Computed values

According to MACE-MPA-0 (machine-learned potential), Na<sub>2</sub>O (sodium oxide) (space group P4<sub>2</sub>/mnm) has an incompressibility of 32 GPa. Experiment gives Na2O (Fm-3m) a bulk modulus of 55.6 GPa (synchrotron powder X-ray diffraction in a diamond anvil cell).
At the SevenNet-0 (machine-learned potential) level, Al<sub>2</sub>Cu<sub>3</sub>Ni<sub>2</sub>Nb (space group P3m1) shows an incompressibility of 149 GPa.
According to PBEsol, SnFe<sub>2</sub>La (space group P6<sub>3</sub>/mmc) has an incompressibility of 83 GPa.
At the SevenNet-0 (machine-learned potential) level, PtLaGe<sub>2</sub> (space group Cmcm) shows an incompressibility of 93 GPa.
At the PBEsol level, AuNb (space group P4/mmm) shows an incompressibility of 199 GPa.
At the PET-OMat-S (machine-learned potential) level, Y2MnCuSi4 (space group Amm2) shows an incompressibility of 102 GPa.
At the PBEsol level, Pd<sub>2</sub>NiCo (space group P-6m2) shows an incompressibility of 211 GPa.
According to PET-OMat-S (machine-learned potential), Hg<sub>6</sub>S<sub>2</sub>SeTe<sub>3</sub> (space group P3m1) has an incompressibility of 38 GPa.
At the SevenNet-l3i5 (machine-learned potential) level, Ga<sub>3</sub>Rh<sub>2</sub>Mg<sub>2</sub> (space group C2/m) (remark: doubtful: it relaxed to a cell whose proportions differ from the given one's by over 8%) shows an incompressibility of 93 GPa.
According to r2SCAN, CdZn<sub>7</sub>Pt (space group Fmm2) has an incompressibility of 105 GPa.
At the PET-OMat-S (machine-learned potential) level, Al<sub>4</sub>AuCaGe<sub>2</sub> (space group R-3m) shows an incompressibility of 70 GPa.
According to HSE06, Ag<sub>3</sub>RhSr<sub>4</sub> (space group R-3m) (at the lattice parameters of Ca<sub>4</sub>RhAg<sub>3</sub>) has an incompressibility of 63 GPa.
At the r2SCAN level, La2FeIr4Ga3 (space group P-4m2) (remark: not the ground state) shows an incompressibility of 144 GPa.
At the GAM level, CuBiO<sub>2</sub> (space group R-3m) shows an incompressibility of 88 GPa.
At the r2SCAN level, InScPo<sub>2</sub> (space group P-3m1) shows an incompressibility of 32 GPa.
At the PBEsol level, AlAgZr (space group P-62m) shows an incompressibility of 124 GPa.
At the PET-OMat-S (machine-learned potential) level, ZnPd<sub>2</sub>RuSc<sub>4</sub> (space group R-3m) shows an incompressibility of 103 GPa.
According to PBEsol, AlRuCo (space group P3m1) has an incompressibility of 193 GPa.
According to r2SCAN, Cu<sub>4</sub>W (space group I4/m) has an incompressibility of 196 GPa.
At the optPBE-vdW level, GaWBa<sub>2</sub>O<sub>6</sub> (space group Fm-3m) shows an incompressibility of 156 GPa.
At the PET-OMat-S (machine-learned potential) level, In<sub>2</sub>B<sub>2</sub>As<sub>3</sub>P (space group Fmm2) shows an incompressibility of 78 GPa.
According to MACE-MPA-0 (machine-learned potential), CoHfC<sub>2</sub> (space group P4/nmm) has an incompressibility of 250 GPa.
At the PET-OMAD-S (machine-learned potential) level, PbSnPd<sub>5</sub> (space group P4/mmm) shows an incompressibility of 138 GPa.
According to MACE-MPA-0 (machine-learned potential), IrNbSi (space group Pnma) has an incompressibility of 253 GPa.